| Compound | Symmetry | Case | Method | Remark | top zone-centre optical mode [cm-1] | observed |
|---|---|---|---|---|---|---|
| Hg3S2Se | P31m | - | r2SCAN | without LO-TO splitting | 267 | - |
| cubic ordered ScAl0.5In0.5 | Fm-3m, no. 225 | - | HISS | without LO-TO splitting | 255 | - |
| scheelite-type O4ScV | - | - | PBEsol | without LO-TO splitting | 820 | highest zone-centre phonon = 826.1 cm⁻¹ (powder, Raman) |
| YTlGeI6 | P312 | - | PBEsol | without LO-TO splitting | 172 | - |
| LiAgPbF6 | P312 | - | r2SCAN | without LO-TO splitting | 473 | - |
| tetradymite (Bi2STe2) | - | - | rVV10 | without LO-TO splitting | 183 | - |
| orthorhombic In4IrRhSr2 | Amm2, no. 38 | - | PBEsol | without LO-TO splitting | 161 | - |
| Ru2Si3 | P63/mmc | - | PBEsol | without LO-TO splitting | 390 | - |
| tetragonal Al4NP2Sb | P-4m2, no. 115 | - | PET-MAD-S 1.6 (machine-learned potential) | without LO-TO splitting | 534 | - |
| tetragonal NbNiTa2 | P4/mmm, no. 123 | - | vdW-DF3-opt1 | without LO-TO splitting | 233 | - |
| MgScPdSn | F-43m | - | HSE06 | without LO-TO splitting | 233 | - |
| trigonal Al3In3NP5 | P3m1, no. 156 | uniaxial strain ε = +0.5% along [1-100] | PBEsol | without LO-TO splitting | 511 | - |